trigonal Au₅Cd in P3₁12, no spin / DFT-r2SCAN / calculated electronic band gap: 0.0 eV
monoclinic Li₃Zn₂SbO₆ in C2/m / DFT-HSE06 / calculated electronic band gap: 4.5 eV
tetragonal PrYO₂Te in P4/nmm / DFT-r2SCAN (remark: 4f levels left out) / calculated electronic band gap: 1.8 eV
NaZnNb3O9 in Cc / DFT-HSE06 / calculated electronic band gap: 3.2 eV
orthorhombic Ca₃Ti₂ON₄ in Immm / DFT-HSE06 / calculated electronic band gap: 1.9 eV
CsTlCuI3 in Cmcm, no spin / r2SCAN+rVV10 / calculated electronic band gap: 2.7 eV
trigonal CsAlMo₂O₈ in P-3m1 / DFT-r2SCAN / calculated electronic band gap: 4.4 eV
trigonal LiCd₂Cl₅ in P3m1 / TASK / calculated electronic band gap: 4.8 eV
trigonal Cd₂P₂Se₆ in P-31m / DFT-HSE06 / calculated electronic band gap: 1.9 eV; vs experiment: Cd2P2Se6 (R-3): band gap 2.29 eV
hexagonal Tl₆ZnS₄ in P6₃mc / DFT-HSE06 / calculated electronic band gap: 1.1 eV
tetragonal VW₄ in I4/m / DFT-r2SCAN / calculated electronic band gap: 0.0 eV
CsNaO in P4/nmm / DFT-HSE06 / calculated electronic band gap: 2.6 eV
MgOsSi in P4/nmm / DFT-r2SCAN / calculated electronic band gap: 0.0 eV
CsGeF3 in R3m / DFT-HSE06 / calculated electronic band gap: 4.9 eV
rhombohedral CsICl₂ in R-3m / G0W0 with spin-orbit coupling / calculated electronic band gap: 4.7 eV
orthorhombic Ga₄As₃SCl in Pmn2₁ / DFT-HSE06 / calculated electronic band gap: 1.5 eV
hexagonal KBaSb in P6₃/mmc / G0W0 with spin-orbit coupling / calculated electronic band gap: 1.1 eV
PbO in R3m / DFT-HSE06 / calculated electronic band gap: 1.3 eV; vs experiment: PbO (tetragonal alpha-PbO (litharge), P4/nmm): band gap 1.8 eV (single crystal, reflectivity)
Na4Nb3SbO12 in R-3 / G0W0 with spin-orbit coupling / calculated electronic band gap: 4.2 eV
Cs3In4Bi4 in I4/mmm / DFT-PBE / calculated electronic band gap: 0.0 eV
rhombohedral KAcO₂ in R-3m / DFT-HSE06 / calculated electronic band gap: 4.5 eV
tetragonal LiPbSeBr in P4/nmm / DFT-HSE06 / calculated electronic band gap: 1.6 eV
MgBeGeSe4 in I-4 / DFT-HSE06 / calculated electronic band gap: 2.6 eV
trigonal Ag₂PtCl₆ in P-31m / DFT-HSE06 / calculated electronic band gap: 1.9 eV